Computed values

SrPbZr2O6 (Pmm2) / DFT (LDA) / computed Eg 3.41 eV
trigonal Te, +3.6% [0001] uniaxial strain, lateral dimensions fixed / DFT (r2SCAN) / computed Eg 0.26 eV; vs expt.: unstrained Te (trigonal, P3121): band gap = 0.32 eV (quoted from earlier literature)
trigonal Fe8CuNi3 intermetallic (P-3m1, trigonal), at 4 GPa / DFT-PBEsol / computed Eg 0.00 eV
antifluorite GeMg2 / hybrid DFT (HSE06) / computed Eg 0.53 eV; vs expt.: band gap = 0.57 eV (0 K, indirect)
cubic BaO3Sn (Pm-3m, cubic) / WC / computed Eg 0.68 eV; vs expt.: band gap = 2.95 eV (cubic perovskite, single crystal, optical transmission)
rhombohedral GeMgSb2 (R3m, rhombohedral), in the unit cell of MgSnSb2 / DFT (LDA) / computed Eg 0.00 eV
MnCoPt2 (Pmmm) / DFT-PBEsol / computed Eg 0.00 eV
corundum-type In2O3 (R-3c, rhombohedral) / DFT-PBE / computed Eg 1.17 eV; vs expt.: band gap = 3.0 eV (corundum type, approximate)
cubic cesium lithium bismuth chloride Cs2LiBiCl6 (Fm-3m, cubic), at 4 GPa / DFT-PBEsol / computed Eg 3.45 eV
KH2PO3Te (Cm), -1.2% uniaxial strain along [010] / DFT-PBEsol / computed Eg 2.95 eV
tetragonal potassium zinc oxide K2Zn6O7 (P42/mnm, tetragonal), +1.5% (100) biaxial strain / DFT (LDA) / computed Eg 0.74 eV
tetragonal lanthanum copper hafnium oxide LaCuHf2O6 (P4/mmm, tetragonal) / HSEsol / computed Eg 2.62 eV
tetragonal rutile O2Sn, +1.6% uniaxial strain parallel to [001] / DFT-PBE / computed Eg 0.96 eV; vs expt.: unstrained O2Sn (P42/mnm): band gap = 3.6 eV (bulk)
rhombohedral manganese iridium mercury germanide Mn2Ir4HgGe (R-3m, rhombohedral), in the unit cell of Mn2Co4HgGe / DFT (r2SCAN) / computed Eg 0.00 eV
Ba2CuTeSe6 (I4/m) / AM05 / computed Eg 0.00 eV
tetragonal strontium titanium ruthenium oxide Sr2TiRuO6 (I4/m, tetragonal), +2.4% (001) biaxial strain / LAK / computed Eg 0.00 eV
anatase O2Ti / GW (G0W0 from PBEsol) / computed Eg 3.71 eV; vs expt.: band gap = 3.2 eV (anatase)
orthorhombic BaZrGa2Pb2 intermetallic (Amm2, orthorhombic), in the unit cell of CaZrGa2Pb2 / DFT-PBE / computed Eg 0.00 eV
Ga3P2As (P3m1), at 2 GPa / HSE06@PBE / computed Eg 2.00 eV
trigonal RuNiCuAl3 intermetallic (P3m1, trigonal) / DFT-PBE / computed Eg 0.00 eV
orthorhombic B3In2N5 (Fmm2, orthorhombic) / HSE06@PBE / computed Eg 2.95 eV
monoclinic Ge3N8Si2Sn (Pm, monoclinic) / hybrid DFT (HSE06) / computed Eg 3.45 eV
orthorhombic potassium bismuth hafnium oxide KBiHf2O6 (Pmm2, orthorhombic), +3% [100] uniaxial strain, lateral dimensions fixed / DFT-PBEsol / computed Eg 3.13 eV
Sn3Ge5 (P3m1), -1% biaxial strain in the (0001) plane / PBEsol0 (remark: doubtful: the step to a band edge, which was taken from another method's bands, may not hold here) / computed Eg 0.00 eV